DFT results

F6GeK2Sn (R3) by rev-vdW-DF2 -> formation energy -2.56 eV per atom
CaLu2O4 (P2/m) by r²SCANh -> formation energy -3.51 eV per atom
cubic CaO3Zr by DFT (r2SCAN) -> formation energy -3.40 eV per atom [expt.: CaO3Zr (Pnma): formation enthalpy = -1767 kJ/mol, or -3.662 eV/atom (298 K, Kubaschewski's thermochemical tables)]
Cr3Sb2AsO12 (Cmmm) by r²SCAN+U -> formation energy -1.90 eV per atom